Computed values

compound, symmetry, system, measured, theory, computed band gap E_g [eV]
Ge2SSe, Pmn21, +1.6% biaxial strain in the (010) plane, "unstrained Ge2SSe (alloy, Pnma): band gap 1.28 eV (optical absorption)", PBE0@PBE, 2.34
CsSbP2O8, P-3, -, -, HSE06@PBE, 5.07
Fe2PtPdNi8, "P2/m, monoclinic", under biaxial strain of +3% in the (001) plane, -, PBEsol, 0.00
BaCaFe2O6, P4/mmm, spins ferromagnetic, -, RPBE, 0.00